1. GeSi3 (P-4m2): HSE volume 20.7 Å³ per atom
2. Ba$_{2}$Sc$_{2}$O$_{5}$ (Pbam, #55): Boltzmann equation in r2SCAN share of the lattice thermal conductivity that is tunnelling between modes at 300 K by the Boltzmann equation in r2SCAN 10.80 %, ratio of the best direction's lattice thermal conductivity to the worst's at 300 K by the Boltzmann equation in r2SCAN 1.24, lattice thermal conductivity in its worst direction at 300 K by the Boltzmann equation in r2SCAN 3.85 W/(m K), mean width of the phonons, as a share of their frequency, in r2SCAN at 300 K 2.5 %, mean lattice thermal conductivity at 300 K by the Boltzmann equation in r2SCAN 4.19 W/(m K)
3. ordered GaSb$_{0.75}$P$_{0.25}$ (I$\bar{4}$2m, #121): r2SCAN+rVV10 density 5.37 g/cm³, energy above competing phases 30 meV/atom, cohesive energy 3.26 eV/atom
4. hexagonal tantalum disilicide: r2SCAN, from the Fermi surface mean plasma frequency 3.65 eV [observed: plasma energy = 2.6 eV (Drude fit to optical constants)]
5. Ca$_{3}$Nd$_{2}$Ge$_{4}$ (P2$_{1}$/c, #14): r²SCAN formation energy -0.86 eV per atom
6. SrBiFeTiO$_{6}$ (R3, #146): Boltzmann equation in r2SCAN+U (remark: without scattering by spins) ratio of the lattice thermal conductivity in r2SCAN+U at 300 K in the best direction to that in the worst 1.04, lattice thermal conductivity in r2SCAN+U at 300 K in the worst direction 2.72 W/(m K), mean lattice thermal conductivity at 300 K by the Boltzmann equation in r2SCAN+U 2.79 W/(m K)
7. Mn$_{3}$Ga$_{2}$O$_{8}$ (C2/m, #12): r2SCAN+U Debye mean of the sound speeds 3.96 km/s, highest sound speed in any direction 8.77 km/s, lowest sound speed in any direction 2.76 km/s, acoustic impedance of a polycrystal 32.6 MRayl, least lattice thermal conductivity at 300 K by Cahill's model 1.25 W/(m K)
8. LaScGe$_{2}$O$_{7}$ (C2, #5): r²SCAN bulk modulus 123 GPa